Computed values

crystal & space group & case & theory & volume [Å^3/atom] & measured \\
\hline
hexagonal Zr$_2$S & P6$_3$/mmc, no. 194 & 7.5 GPa & GFN1-xTB (tight binding) & 21.6 & - \\
hexagonal NbS & P$\bar{6}$m2, no. 187 & biaxially strained by +0.75% in the (0001) plane & hybrid DFT (HSE06) & 15.4 & unstrained NbS (P-6m2): volume = 15.55 Å³/atom (diffraction) \\